DFT results

compound & symmetry & case & functional & remark & result & experiment \\
\hline
NaAu2 & Fd-3m & - & PBE & without LO-TO splitting & top zone-centre optical mode 190 cm^-1 & - \\
fresnoite (Ba$_{2}$O$_{8}$Si$_{2}$Ti) & - & biaxial ε$_{∥}$ = -2.25%, (100) plane & rigid-ion Morse (force field) & - & V/N 14 A^3/atom & unstrained Ba2O8Si2Ti (P4bm): volume 16.17 Å³/atom (diffraction) \\
cubic niobium monophosphide & Fm$\bar{3}$m, cubic & - & PBE & - & V/N 16 A^3/atom & - \\
anatase-type ZrO2 & I41/amd & +1.5% biaxial strain in the (001) plane & PET-OMat-S (machine-learned potential) & - & total energy per atom referenced to zero strain 5.274 meV/atom; average in-plane stress (tensile positive) 3.833 GPa & - \\
rhombohedral PtCu$_{6}$ intermetallic & R$\bar{3}$m, rhombohedral & - & EAM (force field) & - & V/N 12 A^3/atom & - \\
orthorhombic strontium hafnium molybdenum phosphide SrHfMo$_{2}$P$_{6}$ & Pma2, orthorhombic & biaxial ε$_{∥}$ = +1%, (001) plane & PBEsol & - & computed E$_{g}$ 0.0 eV & - \\
tetragonal zirconium monosulfide & P4/nmm, tetragonal & biaxial ε$_{∥}$ = +1%, (100) plane & PET-MAD-S 1.6 (machine-learned potential) & - & V/N 19 A^3/atom & unstrained ZrS (P4/nmm): volume 19.88 Å³/atom (diffraction) \\
B2 silver monochloride & - & - & PBE0@PBE & - & computed E$_{g}$ 2.7 eV & AgCl (Fm-3m): band gap 3.25 eV \\
MoSSe & - & sheet & HSEsol & doubtful & EA 3.7 eV & - \\
rhombohedral AsFHg$_{2}$ & R3m, rhombohedral & - & RPBE & doubtful & average v$_{F}$ 4.431 10⁵ m/s & - \\
orthorhombic Ag$_{4}$Cu$_{3}$In$_{3}$ intermetallic & Amm2, orthorhombic & at p = 20 GPa & PW91 & - & D(E) averaged from about 0.2 eV below to about 0.2 eV above E$_{F}$ 0.246 states/eV per atom & - \\
TaNbS5 & I4mm & - & PBE & - & V/N 34 A^3/atom & - \\